Si$_{2}$Y in P6/mmm, -2% uniaxial strain parallel to [0001]; PBEsol; average volume per atom: 18.4 Å³/atom; vs expt.: unstrained Si2Y (P6/mmm): volume = 17.53 Å³/atom (diffraction)
In$_{3}$Sb$_{6}$Sc$_{2}$Y in P3m1; SCAN (remark: doubtful: it includes the strain energy of another functional's geometry); enthalpy of formation: -0.46 eV per atom
Pb$_{5}$Se$_{4}$Te in R3m; PBEsol; directionally averaged hole effective mass (harmonic mean): 0.660 m_e
LuScSi in I4/mmm; r²SCAN-L; enthalpy of formation: -0.64 eV per atom
AlCu$_{4}$Ni$_{2}$ in R3m, under biaxial strain of -2.4% in the (0001) plane; PET-OMat-S (machine-learned potential); strain energy per atom: 12.82 meV atom⁻¹; avg. in-plane stress (+ = tension): -7.670 GPa
CuP$_{2}$Si in I$\bar{4}$2d; optB88-vdW; enthalpy of formation: -0.09 eV per atom
AlGa$_{4}$InO$_{12}$Sc$_{2}$ in C2, -1% uniaxial strain parallel to [100]; DD-r²SCANH; calculated E$_{g}$: 5.55 eV
BaBiCdCl in P4/nmm; SevenNet-l3i5 (machine-learned potential); polycrystalline shear modulus in the Voigt-Reuss-Hill approximation: 8.69 GPa; polycrystalline Young's modulus (Hill): 23.88 GPa; elastic stiffness coefficient c$_{11}$: 43.29 GPa; elastic stiffness coefficient c$_{12}$: 30.06 GPa; elastic stiffness coefficient c$_{13}$: 24.55 GPa; elastic stiffness coefficient c$_{33}$: 40.71 GPa
BaCaMg$_{4}$Sb$_{4}$ in Cmmm; PET-OMAD-S (machine-learned potential); average volume per atom: 28.5 Å³/atom
Al$_{3}$BNP$_{3}$ in Cm, under biaxial strain of -1% in the (010) plane; PET-MAD-S 1.6 (machine-learned potential); average volume per atom: 15.4 Å³/atom
Mn$_{3}$TiV$_{6}$Zr$_{2}$ in Immm, -0.5% uniaxial strain parallel to [001]; r2SCAN; lattice parameter a: 4.288 Å; length of lattice vector b: 8.842 Å; c-axis lattice parameter: 8.962 Å; crystallographic density D$_{x}$: 6.849 g/cm3; nearest-neighbor distance averaged over all atoms: 2.520 Å; minimum first-shell coordination distance d$_{min}$ of V: 2.435 Å
Be$_{4}$FeSn in F$\bar{4}$3m; PBEsol; average volume per atom: 9.9 Å³/atom
ScSbY2O6 in R3; r2SCAN (remark: doubtful); directionally averaged hole effective mass (harmonic mean): 4.901 m_e
Cd$_{4}$MgSTe$_{4}$ in I$\bar{4}$m2, fixed MgHg$_{4}$STe$_{4}$ cell; PBEsol; polycrystalline shear modulus in the Voigt-Reuss-Hill approximation: 14.07 GPa; polycrystalline Young's modulus (Hill): 37.87 GPa; elastic stiffness coefficient c$_{11}$: 65.12 GPa; elastic stiffness coefficient c$_{12}$: 24.01 GPa; elastic stiffness coefficient c$_{13}$: 34.89 GPa
InRh$_{4}$Sc$_{2}$Zn in R$\bar{3}$m; PET-OMat-S (machine-learned potential); polycrystalline shear modulus in the Voigt-Reuss-Hill approximation: 64.52 GPa; polycrystalline Young's modulus (Hill): 168.5 GPa; elastic stiffness coefficient c$_{11}$: 235.4 GPa; elastic stiffness coefficient c$_{12}$: 103.0 GPa; elastic stiffness coefficient c$_{13}$: 96.53 GPa; elastic stiffness coefficient c$_{33}$: 239.6 GPa
MgLa2Cu3Al4 in P-4m2; PBEsol; bulk modulus B$_{0}$: 80 GPa
B$_{4}$CCl$_{6}$O in R3m; DD-PBE0; calculated minimum direct band gap: 6.914 eV
CuNi in Pm$\bar{3}$m; optB88-vdW; average volume per atom: 11.4 Å³/atom
ReSeTe in P6$_{3}$mc; r2SCAN; density of states within about 0.2 eV of the Fermi energy: 0.856 states/eV per atom
AgAuNiSn in P3m1; HSE06 (remark: without LO-TO splitting); highest Γ-point phonon frequency: 240 cm-1
NiSi$_{2}$Ta in Cmcm, fixed ZrNiSi$_{2}$ cell; MACE-MPA-0 (machine-learned potential); bulk modulus B$_{0}$: 110 GPa
C6H4BrNO3 in P21/c, at 1 GPa; HSE06+D3; calculated minimum direct band gap: 2.310 eV; directionally averaged hole effective mass (harmonic mean): 1.357 m_e
Sn2PtS3Se3 in P3m1, +1% uniaxial strain along [1-100]; rev-vdW-DF2; average volume per atom: 22.9 Å³/atom
Br$_{2}$Cl$_{4}$CsOsRb in I$\bar{4}$m2; LDA; magnetization M: 0.23 μB per atom
Mo$_{3}$NbSe$_{6}$Te$_{2}$ in Cm; rev-vdW-DF2; density of states within about 0.4 eV of the Fermi energy: 0.352 states/eV per atom
NpFe2Ge2 in I4/mmm; LDA; magnetization M: 0.58 μB per atom
HfMoZr4N6 in Pm, +1.2% uniaxial strain along [001]; r²SCAN+rVV10; calculated E$_{g}$: 0.00 eV
LuGa2Al2 in I4/mmm, +1% biaxial strain in the (001) plane; PBEsol (remark: doubtful); strain energy per atom: 1.307 meV atom⁻¹
Mg$_{4}$Sn$_{3}$ in Immm; r2SCAN; enthalpy of formation: -0.08 eV per atom
NiRu$_{2}$Si$_{2}$Sn in P4/mmm; PBEsol; minimum optical phonon frequency ω$_{min}$ at the Γ point (imaginary modes negative): 69.17 cm-1
Co4AlB in I422, spins parallel; PBEsol; lattice parameter a: 5.232 Å; c-axis lattice parameter: 4.352 Å; crystallographic density D$_{x}$: 7.626 g/cm3; nearest-neighbor distance averaged over all atoms: 2.230 Å
CrLi$_{2}$NaO$_{4}$ in I$\bar{4}$2m; r2SCAN; average volume per atom: 11.2 Å³/atom